Simulation summary

compound & symmetry & case & functional & remark & theoretical bandgap [eV] & experimental value \\
\hline
CsRbPtI6 & F-43m & - & revTPSS & - & 0.68 & - \\
brownmillerite Sr$_2$In$_2$O$_5$ & - & - & HSE & - & 2.30 & - \\
titanium vanadium silicide (TiVSi$_4$) & Amm2 & +2.4% (001) biaxial strain & GGA-PBE & - & 0.00 & - \\
strontium zirconium nitride (SrZrN$_2$) & R$\bar{3}$m & - & PBE0@PBE & - & 1.84 & - \\
ordered Al$_{1.5}$Ga$_{0.5}$O$_3$ & R$\bar{3}$ & -2% (0001) biaxial strain & GGA-PBEsol & - & 5.11 & Al1.5Ga0.5O3 (alloy, R-3c): band gap 7.88 eV (film, XPS energy-loss onset) \\
intermetallic SnAl$_2$ & Immm & - & GGA-PBE & - & 0.00 & - \\
gallium antimonide & - & -2.4% strain along [001], no Poisson relaxation & HSE06@PBE & doubtful: the step to a band edge, which was taken from another method's bands, may not hold here & 1.00 & unstrained GaSb (zinc blende, F-43m): band gap 0.72 eV (300 K, optical absorption) \\
tin molybdenum telluride (SnMo$_3$Te$_8$) & Pmm2 & - & HSEsol & - & 0.00 & - \\
In3AlO6 & R3 & -3.6% biaxial strain in the (0001) plane & GW (G₀W₀@PBEsol) & - & 3.55 & - \\
lead tin titanium oxide (Pb$_3$SnTi$_2$O$_9$) & Pmm2 & - & HSE03 & - & 2.86 & - \\
xanthoconite (silver thioarsenite) & - & -2% strain applied along the [001] axis & PBE+D3 & - & 1.68 & unstrained Ag3AsS3 (proustite, R3c): band gap 1.85 eV (powder, diffuse reflectance spectroscopy) \\
Ga$_2$PBr & P3m1 & - & GGA-PBE & - & 0.00 & - \\
ScInGa2O6 & R3 & -0.75% biaxial strain in the (0001) plane & WC & - & 2.82 & - \\
sodium lithium nickel oxide (Na$_2$LiNi$_3$O$_6$) & P$\bar{1}$ & -1.5% (010) biaxial strain & RPBE & - & 0.00 & - \\
half-Heusler yttrium platinum bismuthide & - & +1.6% strain applied along the [001] axis & DFT-LDA & - & 0.00 & - \\
Mg2GeSiN4 & Pc & +0.75% uniaxial strain along [100] & DFT-LDA & - & 3.63 & - \\
Ta$_2$Nb$_3$C$_2$N$_3$ & Amm2 & +2% (001) biaxial strain & r²SCAN & - & 0.00 & - \\
Bi2Se2Te & - & sheet & HSE & - & 1.72 & - \\
Hf$_2$TiCN$_2$ & P$\bar{3}$m1 & - & r²SCAN & - & 0.00 & - \\
lead zirconium niobium oxide (Pb$_2$ZrNbO$_6$) & P4/mmm & +1% (001) biaxial strain & r²SCAN & - & 0.00 & - \\
barium tin titanium oxide (BaSnTi$_2$O$_6$) & P4mm & - & GW (G₀W₀@PBE) & - & 2.87 & - \\
Ga$_2$AlP$_2$Sb & P3m1 & - & B3LYP & - & 0.70 & - \\
indium aluminum oxide (InAlO$_3$) & P6$_3$/mmc & - & HSE & - & 4.04 & - \\
CuSbS2O8 & Pm & - & HSE & doubtful: the step to a band edge, which was taken from another method's bands, may not hold here & 1.50 & - \\
zirconium tetrachloride & P2/c & +2.4% strain applied along the [100] axis & HSE06@PBE & - & 5.16 & - \\
HgCd$_3$S$_2$Se$_2$ & P3m1 & +1% (0001) biaxial strain & HSE06@PBE & - & 1.12 & - \\
WSSe & P3m1 & +1.6% (0001) biaxial strain & HSE06@PBE & - & 0.97 & WSSe (P3m1): optical gap 1.9 eV (film, 1 layer, 0 K, photoluminescence) \\
ordered Ge$_{0.9375}$Si$_{0.0625}$ & Pm & -4.5% strain applied along the [010] axis & HSEsol & - & 0.20 & - \\
HfZrGeSiO$_8$ & I$\bar{4}$ & -0.8% (001) biaxial strain & HSE06@PBE & - & 6.20 & - \\
palladium scandium tin oxide (PdSc$_2$SnO$_6$) & P$\bar{6}$m2 & - & GGA-PBE & - & 0.00 & - \\
hexagonal yttrium oxide & P$\bar{3}$m1 & - & HSE & - & 5.79 & Y2O3 (Ia-3): band gap 5.8 eV \\
vanadium titanium silicide (VTiSi$_2$) & Pmmm & - & GGA-PBE & - & 0.00 & - \\